Computed values

| Compound | Symmetry | experimental value | Functional | Volume per atom [Å3/atom] |
|---|---|---|---|---|
| VO$_2$F (vanadium dioxide fluoride) | Cc | - | r2SCAN+rVV10 | 11.6 |
| Zn2Al2Te5 | C2 | - | r2SCAN+rVV10 | 30.0 |
| Mg19GeSe6S14 | I4/m | - | r2SCAN+rVV10 | 18.4 |
| YZrNbO$_6$ | Pban | - | DFT-r2SCAN | 11.9 |
| SrY$_{11}$Zn$_2$S$_{10}$ | C2/m | - | DFT-r2SCAN | 22.2 |
| Ca$_7$RuO$_7$ | P4/nmm | - | DFT-r2SCAN | 13.8 |
| In$_2$ZrN$_2$ | P$\bar{3}$m1 | - | DFT-r2SCAN | 17.6 |
| Ga(OH)$_2$Cl | C2/c | - | DFT-r2SCAN | 16.1 |
| Li$_8$Sr | I4/mmm | - | DFT-r2SCAN | 25.6 |
| CaYO$_2$ | P4/nmm | - | DFT-r2SCAN | 13.7 |
| IrCu3 | P2/c | - | DFT-r2SCAN | 12.3 |
| Ta3Ir4Zn | P2/m | - | DFT (LDA) | 15.0 |
| Fe$_4$BeGeB$_2$ | I4/mcm | - | DFT-r2SCAN | 9.6 |
| Th$_2$SnO$_5$ | P4/nmm | - | DFT-HSE06 | 15.6 |
| ScNbGa | P4/nmm | - | DFT-r2SCAN | 19.4 |
| SnO$_2$ (stannic oxide) | P321 | SnO2 (P42/mnm): volume = 11.92 Å³/atom (diffraction) | DFT-r2SCAN | 11.9 |
| Zr$_3$Rh$_2$In$_2$ | I4/mmm | - | DFT-PBEsol | 19.4 |
| BaFe$_8$CoSi$_4$ | I4/mcm | - | DFT-r2SCAN | 14.1 |
| Ba4Zn2O | P4/mmm | - | DFT-r2SCAN | 33.3 |
| CsZnP | P$\bar{6}$m2 | - | DFT-r2SCAN | 28.2 |
| Ti$_{13}$W$_2$O$_{32}$ | C2 | - | r2SCAN+rVV10 | 11.6 |
| CaBiMgO2(AsO4) | Pnma | - | PBE0 | 14.3 |
| Ti$_2$Re | P$\bar{3}$m1 | - | DFT-r2SCAN | 15.6 |
| CsCu$_2$VS$_4$ | P222$_1$ | - | r2SCAN+rVV10 | 25.9 |